Simulation summary

PBEsol predicts that Sr2PtAgAs2 (P-6m2) (remark: without LO-TO splitting) has a top optical phonon of 218 cm⁻¹.
HSE06@PBE predicts that an atomically thin sheet of ordered Bi2S0.5Se2.5 (Pm, No. 6) (2 ML) has a calculated band gap of 0.9 eV.
PBE gives a (11-20) slab of HfNbW2C3 (R3m, No. 160) (6.3 Å thick film) a surface energy of 2.9 J/m².
PBE gives a (100) slab of HfO2 (P4_2/nmc, No. 137) (12.4 Å thick film) an electron affinity of 1.8 eV. In the lab, HfO2 (phase not stated) shows an electron affinity of 2.7 eV.
LDA predicts that the (11-20) surface of BeZn3S3Se (R3m) (9.4 Å film) has an electron affinity of 3.5 eV.
LDA gives Mn2Fe3Pt3Ni4 (Pm) (remark: doubtful: it includes the strain energy of another functional's geometry) an energy of mixing from Fe5Pt3Ni4 and Mn5Pt3Ni4 in the Pm structure of 15.19 meV/atom.
revPBE predicts that HfZr2N4 (Imma) has an energy of mixing from Hf3N4 and Zr3N4 in the Fd-3m structure of -5.358 meV/atom.
PBE+D3(BJ) gives a (0001) slab of InGaO3 (R-3, No. 148) (19.1 Å thick film) a calculated smallest direct gap of 1.514 eV. Experimentally, bulk InGaO3 (β-Ga2O3 type, C2/m) has a band gap of 3.3 eV (approximate).
PBEsol predicts that monoclinic CsHSO4 has a volume of 16 Å³ per atom. Experimentally, it has a volume of 16.34 Å³/atom (diffraction).
LDA predicts that bismuth on the selenium site (Bi_Se) in rock-salt PbSe (1 of 16 replaced) has a calculated gap between filled and empty levels of 0.000 eV.
rev-vdW-DF2 predicts that an atomically thin sheet of ordered InTe0.5Se0.5 (P3m1, No. 156) (1L) has an energy of formation of -0.3 eV per atom.
LDA predicts that the (010) surface of ZrTi3N4 (C2/m) (7.7 Å film) (remark: doubtful: it includes the strain energy of another functional's geometry) has a surface energy of 3.2 J/m².
rev-vdW-DF2 gives Al substituting for Si (site 1 of 2) in SiC (P-6m2) (1 in 18) a lattice constant a of 3.112 Å, a lattice constant c of 6.516 Å, a mean distance from the doped site to its 3 nearest neighbours of 1.881 Å and a change in volume per atom of -0.937 %.
LDA predicts that a (10-10) slab of TiMoN2 (P-3m1, No. 164) (7.3 Å thick film) has a mean distance to the nearest neighbour of 2.057 Å, a distance between the film's outermost nuclei of 6.068 Å and a shortest distance between two atoms of 1.972 Å.
MS2 predicts that bromine on the selenium site (Br_Se) in WSSe (P-3m1, No. 164) (1 of 8 replaced) (remark: doubtful: it includes the strain energy of another functional's geometry) has a substitution energy of 1.7 eV.
PBE predicts that neutral interstitial fluorine (F_i) in Cd2HgS2Se (P3m1, No. 156) (24-atom supercell) has a largest shift of a host atom of 0.286 Å.
PBE predicts that Ca4SbAsSe (P3m1, No. 156) (remark: doubtful) has a hole mass (harmonic mean over directions) of 4.677 m_e.
HSE06 predicts that In substituting for Pb in rock-salt PbTe (Fm-3m) (1 in 16) has a net spin moment of the cell of 1 μB and a largest spin moment on one atom of 0.222 μB.
revPBE predicts that the (110) surface of zinc-blende GaP (F-43m) (9.7 Å film) has an electron affinity of 4.1 eV. As measured, it has an electron affinity of 3.45 eV (single crystal, (110) face, cleaved surface, approximate preliminary value, photoemission).
MACE-MPA-0 (machine-learned potential) gives PbCdTe2 (R-3m, No. 166) a volume of 32 Å³ per atom.
revTPSS gives H2Zn4AsPO10 (P1, No. 1) (remark: doubtful: it includes the strain energy of another functional's geometry) an energy of formation of -1.5 eV per atom.
PBE predicts that a (11-20) slab of LiCuS (P6_3/mmc, No. 194) (9.7 Å thick film) has a surface energy of 0.5 J/m².
HSE06@PBE gives a (001) slab of In2O3 (C2/c, No. 15) (10.6 Å thick film) an electron affinity of 4.8 eV. In experiments on In2O3 (Ia-3), the electron affinity is 4.45 eV.
PBEsol predicts that As substituting for S in a sheet of TaSSe (1 in 12) has a calculated gap between filled and empty levels of 0.000 eV.
r2SCAN gives a (100) slab of Pd2InSb (Pmn2_1, No. 31) (5.9 Å thick film) a work function of 4.6 eV.
PBEsol predicts that the (010) surface of Li2RuSb2 (Cmcm) (14.0 Å film) has a density of states within about 0.2 eV of the Fermi level of 0.430 states/eV per atom.
PET-OMAD-S+D3(BJ) (machine-learned potential) predicts that NaAgO (I4/mmm, No. 139) has a volume of 16 Å³ per atom. When NaAgO (I4/mmm) is measured, the volume is 17.43 Å³/atom (diffraction).
r2SCAN predicts that a (110) slab of body-centered cubic K (14.8 Å thick film) (remark: doubtful: the k-mesh, or the interpolation on it, may be too coarse) has a work function of 2.4 eV. Experiment gives the (110) surface of K (Im-3m) a work function of 2.39 eV (single crystal, (110) face).
PET-OMat-S (machine-learned potential) gives MgCo2O4 (Cmcm, No. 63) a volume of 9 Å³ per atom.
MACE-MPA-0 (machine-learned potential) predicts that phosphorus on the sulfur site (P_S) (site 1 of 4) in TaMo3S8 (Pmm2, No. 25) (1 of 16 replaced) (remark: doubtful: it includes the strain energy of another functional's geometry) has a substitution energy of 1.5 eV.
HSE06@PBE predicts that an atomically thin sheet of ordered W0.5Mo0.5Se2 (Pmmn, No. 59) (1L) has a calculated smallest direct gap of 2.055 eV. As measured, bulk W0.5Mo0.5Se2 (alloy, P63/mmc) has a smallest direct gap of 1.56 eV (optical absorption at room temperature).
HSE06 gives a (10-10) film of ZnTe (about 7 Å thick) a calculated band gap of 2.7 eV.